crystal	space group	system	experiment	method	remark	result
MoS6SnV	P3m1, No. 156	under 2 GPa pressure	-	PBEsol+DMFT	-	largest paramagnetic-state d-shell local moment at long times 0.701 μ_B; maximum instantaneous local moment of a d shell 1.886 μ_B; mass enhancement factor 1.561
AsBe2N3	Cmc21, No. 36	-	-	PBEsol	-	average volume per atom 8.7 Å3/atom
NaO2Ta	P63/mmc, No. 194	-	-	SevenNet-0+D3(BJ) (machine-learned potential)	-	polycrystalline shear modulus in the Voigt-Reuss-Hill approximation 80.21 GPa; Young's modulus E in the Hill approximation 208.5 GPa; elastic tensor component C11 294.5 GPa; elastic tensor component C12 177.1 GPa; elastic tensor component C13 93.89 GPa; elastic tensor component C33 263.9 GPa
C2H4S2	Pna21, No. 33	shear strain of +2.25% between the [010] and [100] directions	-	PET-OMAD-S+D3(BJ) (machine-learned potential)	doubtful: it relaxed to a cell whose proportions differ from the given one's by over 8%	energy relative to the unstrained structure 0.222 meV per atom; τ 0.032 GPa
Mg6SnSiNF	F-43m	-2.4% uniaxial strain along [111], other dimensions held	-	revTPSS	-	energy relative to the unstrained structure 4.696 meV per atom; axial stress under uniaxial loading (tensile positive) -3.352 GPa
KMnF3	I4/mcm	-3% uniaxial strain along [001]	unstrained KMnF3 (I4/mcm): a = 5.899, c = 8.38 Å (140 K, high-resolution time-of-flight neutron powder diffraction); unstrained KMnF3 (cubic perovskite, Pm-3m): density = 3.409 g/cm³ (298 K, X-ray density)	PBEsol	not the ground state	unit-cell parameter a 5.931 angstrom; length of lattice vector c 8.164 angstrom; calculated density 3.493 g/cm^3; average nearest-neighbor distance 2.212 angstrom; min. F–1NN distance 2.041 angstrom; d_max from F to its first coordination shell 2.112 angstrom
Pb2SSe2Zn	Cmc21, No. 36	-	-	GW (G0W0 from r²SCAN)	-	computed smallest valence-to-conduction band gap at the same k-point 2.153 eV
C2H6N4Se2	P21/c, No. 14	biaxially strained by +1% in the (001) plane	-	LDA	-	electron effective mass m* 3.24 m_e